M'-YTaO₄ (P2/c)
functional: LDA
remark: doubtful: it includes the strain energy of another functional's geometry
formation energy: -3.66 eV atom⁻¹
measured: formation enthalpy = -2067 kJ/mol, or -3.571 eV/atom (M' monoclinic, powder, 298 K, oxide melt solution calorimetry with literature oxide enthalpies)

WC-type WN (112̄0) surface, d_slab = 5.7 Å
functional: LDA
remark: doubtful: it includes the strain energy of another functional's geometry
E_surf: 2.28 J m-2

Cu₆AlBi (P6̄m2)
functional: SevenNet-l3i5 (machine-learned potential)
cell volume per atom: 14.5 A^3/atom

Ca₃La (Pm3̄m)
functional: PBE+D3(BJ)
remark: doubtful: it includes the strain energy of another functional's geometry
formation energy: 0.12 eV atom⁻¹

TaTi₃ (Fm3̄m)
functional: r²SCAN
remark: doubtful: the cell and its end members may not have kept one structure
ΔH_mix from the Im3̄m end members Ta and Ti: -10.68 meV per atom

Sn (Fm-3m), (111) surface, 8.2 Å film
functional: GGA-PBEsol
E_surf: 0.41 J m-2
measured: Sn (I41/amd): mean surface energy = 0.68 J/m² (solid at melting point)

CaAl₂Si₂, (112̄0)-oriented film, approximately 8 Å thick
functional: GGA-PBE
lattice parameter a: 7.082 Å
lattice parameter b: 7.196 Å
mean nearest-neighbour (NN) spacing: 2.584 Å
geometric thickness (center to center of the outermost atoms): 6.586 Å

MnFe6 (C2/m), (100) surface, 8.7 Å film
functional: BLYP
remark: doubtful: it includes the strain energy of another functional's geometry
E_surf: 2.10 J m-2

Ti₂CO (101̄0) surface (R3̄m), d_slab = 4.3 Å
functional: GGA-PBEsol
E_surf: 3.16 J m-2

LaSc₃Co₄Te₄ (P4̄3m)
functional: GGA-PBE
remark: doubtful
hole conductivity effective mass (directional harmonic mean): 0.357 m_e

BaCu₂Se₂ (I4/mmm), neutral Seᵢ, 25-atom supercell, elemental reference states
functional: PW91
remark: doubtful: it includes the strain energy of another functional's geometry
E_f: 2.52 eV

Ca₄SnPbO₈ (P2/m)
functional: PBE+D3
formation energy: -2.31 eV atom⁻¹